{"compound": "CoWB", "space_group": "Pnma, No. 62", "system": "(210) surface plane, terminated by B over W", "method": "r2SCAN", "isotropic part of the surface stress tensor (positive for tension) [N/m]": 4.2}
{"compound": "InCdSbTe", "space_group": "R3m, No. 160", "method": "r²SCAN+rVV10", "formation energy per atom [eV per atom]": -0.34}
{"compound": "CdK6O4", "space_group": "P6_3mc, No. 186", "system": "(10-10) surface plane, terminated by K over 2 K, from the bulk band edges", "method": "r2SCAN", "E_vac − E_VBM [eV]": 2.07}
{"compound": "SrGeTeO6", "space_group": "P312, No. 149", "system": "N on the O site", "method": "r²SCAN with HSE06 band edges", "charge-state transition level (3+/2+) referenced to the VBM [eV]": 0.49, "charge-state transition level (3+/2+) under the CBM [eV]": 4.64, "charge-state transition level (0/-) referenced to the VBM [eV]": 3.14, "charge-state transition level (0/-) under the CBM [eV]": 1.99}
{"compound": "nickel phosphorus triselenide", "space_group": "C2/m, No. 12", "system": "(131) surface plane, terminated by P over Ni2Se6", "method": "r²SCAN+rVV10", "surface relaxation Δz of the outer P atoms (relative to the slab center, outward positive) [angstrom]": 0.30}
{"compound": "IrGe4", "space_group": "P3121", "system": "neutral Ge vacancy, site 3b at 0.07 0 5/6, Ge-rich", "method": "r2SCAN", "E_form [eV]": 0.34}
{"compound": "alpha-germanium", "system": "substitutional S next to substitutional B", "method": "HSE06", "complex binding energy (EF at the VBM, > 0 is attractive) [eV]": 0.32, "complex binding energy (EF at midgap, > 0 is attractive) [eV]": 0.23, "complex binding energy (EF at the CBM, > 0 is attractive) [eV]": -0.10, "complex binding energy (neutral pair from neutral constituents, > 0 is attractive) [eV]": 0.65}
{"compound": "CdMg2Se3", "space_group": "Cc, No. 9", "system": "neutral Se vacancy, 4a position, fractional coordinates 0.37, 0.09, 0.12, selenium-rich environment", "method": "r²SCAN+rVV10", "E_form [eV]": 3.44}
{"compound": "LiCa3OsO6", "space_group": "R-3c", "system": "(01-12) surface, ending in half a plane of LiCa over O, from the bulk band edges", "method": "HSE06", "E_vac − E_VBM [eV]": 3.57}
{"compound": "Sc5YN6", "space_group": "C2/m, No. 12", "system": "(131) surface plane, terminated by Sc5YN6 over Sc5YN6", "method": "r2SCAN", "surface relaxation Δz of the outer N atoms (relative to the slab center, outward positive) [angstrom]": -0.07, "surface relaxation Δz of the outer Sc atoms (relative to the slab center, outward positive) [angstrom]": -0.10, "surface relaxation Δz of the outer Y atoms (relative to the slab center, outward positive) [angstrom]": 0.11}
{"compound": "zincblende cadmium telluride", "system": "In on the Cd site next to Cl on the Te site", "method": "r2SCAN", "charge-state transition level (2+/0) referenced to the VBM [eV]": 0.68}
{"compound": "YTbRb2O4", "space_group": "P-3m1, No. 164", "system": "Mg on the Y site", "method": "r²SCAN with HSE06 band edges", "remark": "4f levels left out", "charge-state transition level (0/-) referenced to the VBM [eV]": 1.34, "charge-state transition level (0/-) under the CBM [eV]": 3.96}
{"compound": "Cu2Zn0.5Fe0.5SiS4", "space_group": "Pmn2_1, No. 31", "system": "random solid solution", "method": "HSE06", "calculated E_gap [eV]": 2.41}
{"compound": "MnMo2B2", "space_group": "P4/mbm, No. 127", "system": "(201) surface plane, terminated by B over Mo", "method": "r2SCAN", "magnetization integrated within the sphere around each topmost Mn atom [Bohr magnetons]": 3.19}
{"compound": "Mn3CaCl8", "space_group": "R-3m, No. 166", "method": "r²SCAN+U+rVV10", "formation energy per atom [eV per atom]": -1.89}
{"compound": "Tm2Pt", "space_group": "Pnma", "system": "(100) surface, ending in Tm over Tm", "method": "r2SCAN", "WF [eV]": 2.79}
{"compound": "HfZrO4", "space_group": "P21", "system": "Na on Zr's site", "method": "r²SCAN with HSE06 band edges", "zero-phonon line energy E_ZPL for capture of an electron by the defect with charge -2 [eV]": 4.31, "Franck-Condon shift dFC for capture of an electron by a center of charge -2 [eV]": 1.23, "mean phonon energy ħω for electron capture at q = -2 [meV]": 55, "S (Huang–Rhys, lower bound) for e⁻ capture at q = -2": 22.4, "classical electron capture barrier ΔEb (initial charge -2) [eV]": 1.93, "Eem (radiative e⁻ capture, initial charge -2) [eV]": 3.08}
{"compound": "GaBr2", "space_group": "Pnna", "system": "(001) surface, ending in 2 Br over GaBr2", "method": "r²SCAN+rVV10", "surface relaxation Δz of the outer Br atoms (relative to the slab center, outward positive) [angstrom]": -0.02}
{"compound": "2H delafossite cuprous chromite", "system": "(11-20) surface plane, terminated by CuCrO2 over CuCrO2, from the bulk band edges", "method": "HSE06", "electron affinity χ [eV]": 2.00}
{"compound": "Be2CdSe3", "space_group": "Fdd2, No. 43", "system": "Cd-on-Se antisite defect, site 16b, x/a = 0.03, y/b = 0.42, z/c = 0.62", "method": "r²SCAN with HSE06 band edges", "charge-state transition level (2+/+) referenced to the VBM [eV]": 1.65, "charge-state transition level (2+/+) under the CBM [eV]": 1.69, "charge-state transition level (+/0) referenced to the VBM [eV]": 1.94, "charge-state transition level (+/0) under the CBM [eV]": 1.40, "charge-state transition level (0/-) referenced to the VBM [eV]": 2.64, "charge-state transition level (0/-) under the CBM [eV]": 0.71}
{"compound": "Ir3YB2", "space_group": "P6/mmm, No. 191", "method": "r2SCAN", "volume per atom [Å³/atom]": 13.4, "experiment": "Ir3YB2 (C2/m): volume = 13.18 Å³/atom (diffraction)"}
{"compound": "AlPtCa", "space_group": "Pnma, No. 62", "system": "(100) surface plane, terminated by Ca over Al", "method": "r2SCAN", "surface relaxation Δz of the outer Ca atoms (relative to the slab center, outward positive) [angstrom]": -0.07}
{"compound": "Ca2Cu", "space_group": "Pnma", "system": "(100) surface, ending in Cu over 2 Ca", "method": "r²SCAN+rVV10", "surface relaxation Δz of the outer Cu atoms (relative to the slab center, outward positive) [angstrom]": -0.55}
{"compound": "CeKS2", "space_group": "R-3m, No. 166", "system": "(10-14) surface plane, terminated by S over KCe", "method": "r²SCAN+rVV10", "magnetization integrated within the sphere around each topmost Ce atom [Bohr magnetons]": 0.99}